First-principles data

Crystal	Symmetry	Functional	Remark	Result	observed
TbVO4	I41/amd	AM05	-	lattice constant a 7.157 Å; unit-cell parameter c 6.252 Å	a = 7.179, c = 6.324 Å (zircon)
LuSi	Cmcm	DFT-LDA	-	lattice constant a 4.055 Å; b lattice parameter 10.056 Å; unit-cell parameter c 3.689 Å	a = 4.15, c = 3.75 Å (on the paper's own axes)
Cr1 F3	R-3c	DFT (PBEsol)	-	lattice constant a 4.980 Å; unit-cell parameter c 13.154 Å	a = 4.98, c = 13.22 Å (trigonal)
AlVTe2O8	P21/c	DFT (PBEsol)	-	lattice constant a 7.834 Å; unit-cell parameter c 17.513 Å; lattice parameter β 113.01 deg	a = 7.935 Å (298 K, X-ray diffraction, on the paper's own axes)
Bi1 I1 Se1	Pnma	vdW-DF-cx	-	lattice constant a 8.637 Å; b lattice parameter 4.196 Å; unit-cell parameter c 10.543 Å	a = 8.707, b = 4.22, c = 10.584 Å (on the paper's own axes)
orthorhombic Ag2SO4	Fddd	SCAN	-	lattice constant a 5.521 Å; b lattice parameter 11.010 Å; unit-cell parameter c 12.481 Å	a = 5.82 Å (oF56, on the paper's own axes)
Ga4 Se7 Sn1	Pc	DFT (PBEsol)	-	lattice constant a 7.565 Å; b lattice parameter 6.665 Å; unit-cell parameter c 13.027 Å; lattice parameter β 106.93 deg	a = 7.577, b = 6.666, c = 13.023 Å (293 K, X-ray diffraction, on the paper's own axes)
Ag5SbS4	Cmc21	rVV10	-	lattice constant a 7.901 Å; b lattice parameter 12.507 Å; unit-cell parameter c 8.850 Å	a = 7.84, b = 12.47, c = 8.54 Å (diffraction, on the paper's own axes)
CdI2-type MnI2	-	vdW-DF-cx	-	lattice constant a 4.073 Å; unit-cell parameter c 6.746 Å	a = 4.146 Å (hexagonal)
pyrite-type RuSe2	-	vdW-DF2	-	lattice constant a 6.226 Å	a = 5.933 Å (pyrite)
Na2SrGeS4	R3c	r2SCAN0	-	lattice constant a 23.620 Å; unit-cell parameter c 6.924 Å	a = 23.543, c = 6.946 Å (296 K, diffraction)
α-Mg3Bi2	P-3m1	HSE06 hybrid DFT	-	lattice constant a 4.669 Å; unit-cell parameter c 7.367 Å	a = 4.666, c = 7.401 Å (D5_2 (La2O3 type))
ThSi2-type BaGe2	I41/amd	HSE06+D3	-	lattice constant a 4.700 Å; unit-cell parameter c 14.405 Å	a = 4.755, c = 14.73 Å (alpha-ThSi2 type, high-pressure phase, X-ray diffraction)
Cs2ZnSn3Se8	P212121	PBE0	it relaxed far from the starting structure	lattice constant a 7.877 Å; b lattice parameter 13.766 Å; unit-cell parameter c 18.659 Å	a = 7.815, b = 12.653, c = 18.375 Å (293 K, diffraction, on the paper's own axes)
orthorhombic YFeO3	-	PBE+D3	-	lattice constant a 5.629 Å; b lattice parameter 7.585 Å; unit-cell parameter c 5.252 Å	a = 5.591, b = 7.605, c = 5.283 Å (orthorhombic perovskite, 300 K, Pnma setting, powder XRD, on the paper's own axes)
Cs2 Hg6 S7	P42nm	revTPSS	-	lattice constant a 14.136 Å; unit-cell parameter c 4.219 Å	a = 13.958, c = 4.159 Å (tetragonal)
Al2 Ce1	Fd-3m	r2SCANh	-	lattice constant a 8.056 Å	a = 8.05 Å (diffraction)
orthorhombic ZnGeN2	-	BEEF-vdW	-	lattice constant a 5.528 Å; b lattice parameter 6.519 Å; unit-cell parameter c 5.267 Å	a = 6.44, b = 5.467, c = 5.191 Å (ordered orthorhombic, wurtzite-derived, Pna21 setting, x-ray diffraction, on the paper's own axes)
cubic SrTiO3	Pm-3m	DFT (PBE)	-	lattice constant a 3.936 Å	a = 3.905 Å (cubic perovskite, bulk)
coloradoite (HgTe)	-	BEEF-vdW	-	lattice constant a 6.739 Å	a = 6.462 Å
Fe2BP3O12	P63/m	DFT (PBE)	-	lattice constant a 8.157 Å; unit-cell parameter c 7.536 Å	a = 8.031, c = 7.409 Å (293 K, diffraction)
α-MgH2	P42/mnm	HSEsol	-	lattice constant a 4.460 Å; unit-cell parameter c 2.993 Å	a = 4.517, c = 3.021 Å
BaHo2ZnO5	Pnma	r2SCAN+rVV10	-	lattice constant a 12.225 Å; b lattice parameter 5.664 Å; unit-cell parameter c 6.994 Å	a = 7.071, b = 12.342, c = 5.712 Å (orthorhombic green phase (BaY2CuO5 type), (Pbnm setting, x-ray powder Rietveld refinement, on the paper's own axes)
Co1 Ga3	P42/mnm	LAK	-	lattice constant a 6.310 Å; unit-cell parameter c 6.604 Å	a = 6.26, c = 6.48 Å (Co1 Ga3 type, tP16)
Al3 F14 Na5	P4/mnc	r2SCAN+rVV10	-	lattice constant a 6.909 Å; unit-cell parameter c 10.318 Å	a = 7.01, c = 10.41 Å (chiolite)
B2 ScRu	Pm-3m	BLYP	-	lattice constant a 3.250 Å	a = 3.203 Å (CsCl type)
orthorhombic CaBr2	-	PBE0	-	lattice constant a 6.642 Å; b lattice parameter 6.953 Å; unit-cell parameter c 4.373 Å	a = 6.584, b = 6.871, c = 4.342 Å (diffraction, on the paper's own axes)
rock-salt YSb	Fm-3m	PBE+D3	-	lattice constant a 6.125 Å	a = 6.165 Å (NaCl type)
P1 Re2	Pnma	r2SCANh	-	lattice constant a 5.505 Å; b lattice parameter 2.941 Å; unit-cell parameter c 10.014 Å	a = 5.54, b = 2.939, c = 10.04 Å (diffraction, on the paper's own axes)
Co2Si	Pnma	LAK	-	lattice constant a 4.895 Å; b lattice parameter 3.784 Å; unit-cell parameter c 7.170 Å	a = 4.906, b = 3.729, c = 7.09 Å (powder, Guinier X-ray diffraction, on the paper's own axes)
Nb3Se5Cl7	P21/m	PBE0	it relaxed far from the starting structure	lattice constant a 9.091 Å; b lattice parameter 12.557 Å; unit-cell parameter c 8.505 Å; lattice parameter β 105.70 deg	-
Bi1 O12 P3 Pb3	Cc	HSE06 hybrid DFT	-	lattice constant a 10.495 Å; b lattice parameter 14.817 Å; unit-cell parameter c 9.073 Å; lattice parameter β 125.30 deg	-